DFT results

We ran GGA-PBEsol on rhombohedral BiSbTe$_3$ [R3m] and found that its volume per atom is 31 Å³/atom.
We ran GGA-PBE on mohite (Cu$_2$SnS$_3$) (-3% equibiaxial strain in (001)) and found that its volume per atom is 20 Å³/atom. Experimentally, unstrained Cu2SnS3 (Cc) has a volume of 20.11 Å³/atom (diffraction).
We ran GGA-PBE on SrAlGeH [P3m1] and found that its volume per atom is 20 Å³/atom.
We ran PET-OMat-S (machine-learned potential) on Sr3Mo2O9 [R-3c] (at 3 GPa) and found that its volume per atom is 13 Å³/atom.
When monoclinic Ge$_2$SiN$_4$ [Cc] (-1.2% equibiaxial strain in (001)) is calculated with GGA-PBEsol, the volume per atom is 11 Å³/atom.
When tetragonal Mn$_2$SO$_6$ [P4$_2$/mnm] is calculated with PBE+U, the volume per atom is 10 Å³/atom.
When trigonal PdAu$_6$AgIn$_2$ [P3m1] is calculated with GGA-PBE, the volume per atom is 21 Å³/atom.
When cubic Li$_2$CaSi [Pm$\bar{3}$m] is calculated with GGA-PBE, the volume per atom is 20 Å³/atom.
We ran GGA-PBE on C49 TiSi$_2$ (+1.5% equibiaxial strain in (010)) and found that its volume per atom is 15 Å³/atom. In the lab, unstrained TiSi2 (Fddd) shows a volume of 14.14 Å³/atom (diffraction).
We ran Tersoff (force field) on orthorhombic GeSi$_2$ [Imm2] (-0.8% equibiaxial strain in (001)) and found that its volume per atom is 21 Å³/atom.
When PdTe2 [P-3m1] (at 3 GPa) is calculated with PW91, the volume per atom is 24 Å³/atom. Experiment gives PdTe2 (P-3m1) at ambient pressure a volume of 23.90 Å³/atom (113 K, diffraction).
We ran MACE-MPA-0 (machine-learned potential) on hexagonal close-packed Cd (+1% equibiaxial strain in (0001)) and found that its volume per atom is 23 Å³/atom. In the lab, unstrained Cd (P63/mmc) shows a volume of 21.59 Å³/atom (diffraction).
We ran DFT-LDA on tetragonal Sc$_2$AgCu [P4mm] and found that its volume per atom is 17 Å³/atom.
When rhombohedral TlBiS$_2$ [R$\bar{3}$m] is calculated with DFT-LDA, the volume per atom is 25 Å³/atom. In the lab, it shows a volume of 26.59 Å³/atom (295 K, diffraction).
We ran PBE+D3(BJ) on hexagonal ordered K$_3$P$_{0.5}$As$_{0.5}$ [P$\bar{6}$m2] and found that its volume per atom is 35 Å³/atom.
When Ca2TiSnO6 [I4/m] is calculated with GGA-PBEsol, the volume per atom is 12 Å³/atom.